DFT results

Calculations on NiAs-type MnSe (P63/mmc) (-1% biaxial strain in the (0001) plane) with PBEsol yield a magnetization M of 0.00 Bohr magnetons per atom.
With PBE, we obtain for Co2PtNi (P4/mmm) a computed E_gap of 0.00 eV.
Calculations on Hg4SSe3 (P3m1) (-2.4% biaxial strain in the (0001) plane) with PET-OMAD-S (machine-learned potential) yield an energy relative to the unstrained structure of 7.949 meV/atom and an average in-plane normal stress (+ tensile, − compressive) of -1.925 GPa.
Calculations on SnHfGe2O8 (I-4m2) with MACE-MPA-0 (machine-learned potential) yield an elastic stiffness c44 of 66.94 GPa, a Hill-averaged Poisson ratio of 0.327, a longitudinal acoustic velocity (polycrystalline average) of 6.609 km s⁻¹, a transverse sound velocity vt of the polycrystalline aggregate of 3.349 km s⁻¹ and a Debye temperature from elastic constants of 490.0 K.
Calculations on Ta2O5 (I4/mmm) with HSE06@PBE yield a computed E_gap of 3.46 eV. In experiments on Ta2O5 (phase not stated), the band gap is 3.9 eV.
Calculations on PdCo2 (Immm) (+3% biaxial strain in the (001) plane) with PBEsol (remark: doubtful) yield an energy relative to the unstrained structure of 22.33 meV/atom.
With PBE+D3(BJ), we obtain for Cd5ZnS6 (R3) (-2% biaxial strain in the (0001) plane) an electron effective mass of 0.14 m0.
Calculations on WSnO5 (Pm) (+0.75% biaxial strain in the (001) plane) with PBE yield a computed Eg (direct) of 0.791 eV.
Calculations on an isolated sheet of InS (indium(II) sulfide) (+1.5% uniaxial strain in its plane, at right angles to a shortest lattice vector) with PBEsol yield an energy relative to the unstrained structure of 0.963 meV/atom and a uniaxial stress as force per unit width (positive for tension) of 0.858 N/m.
Calculations on MoTiAu2O6 (P4/mmm) with MACE-MPA-0 (machine-learned potential) yield a V/N of 12.4 Å3/atom.
With PW91, we obtain for vacancy-ordered double perovskite rubidium hexachlorostannate(IV) (Fm-3m) a computed Eg (direct) of 2.506 eV. Experimentally, it has an optical gap of 4.42 eV (powder, diffuse reflectance).
Calculations on VTa4N5 (P-6m2) (-0.8% biaxial strain in the (0001) plane) with r2SCAN yield a strain perpendicular to the (0001) plane of 0.278 %.
Calculations on GeSi3O8 (P321) (+2% biaxial strain in the (0001) plane) with HSE06@PBE yield a computed E_gap of 6.37 eV.
With PBE+D3(BJ), we obtain for AlAuCl4 (R-3m) an electronic density of states near the Fermi level (within about 0.2 eV) of 1.032 states/eV per atom.
Calculations on SnZrBa2O6 (P4/mmm) with PBE+U (remark: doubtful) yield a hole eff. mass (directional harmonic avg.) of 1.138 m0.
With LDA, we obtain for TiSiC2 (P3m1) (+1% biaxial strain in the (0001) plane) an energy relative to the unstrained structure of 1.838 meV/atom and an average in-plane normal stress (+ tensile, − compressive) of 2.796 GPa.
Calculations on inverse perovskite InTi3N (+0.75% uniaxial strain along [110]) with vdW-DF-cx yield a computed E_gap of 0.00 eV.
With WC, we obtain for NbP (niobium monophosphide) (I41md) (-3% uniaxial strain along [110], other dimensions held) an energy relative to the unstrained structure of 21.43 meV/atom and a tension-positive uniaxial stress of -15.11 GPa.
Calculations on ScB7N8 (Imm2) with PET-OMAD-S (machine-learned potential) (remark: doubtful: it includes the strain energy of another functional's geometry) yield a ΔHf of -0.80 eV/atom.
With PBEsol, we obtain for α-cristobalite GeO2 (P41212) a static dielectric constant κ of 5.7. Experiment gives GeO2 (P42/mnm) a static permittivity of 14.5 (single crystal, in the basal plane, infrared reflectance).
Calculations on Zr2VW3 (Cmmm) (on the lattice of Ta2VW3) with PBE yield an electronic density of states near the Fermi level (within about 0.2 eV) of 1.010 states/eV per atom.
Calculations on spinel CdY2Se4 (Fd-3m) with r2SCAN yield a V/N of 28.9 Å3/atom.
Calculations on Al2PAs (R3m) (at 8 GPa) with LDA yield an electron effective mass of 0.30 m0.
With PBE, we obtain for GeSi7C8 (R3m) (remark: doubtful: it includes the strain energy of another functional's geometry) a ΔHf of -0.18 eV/atom.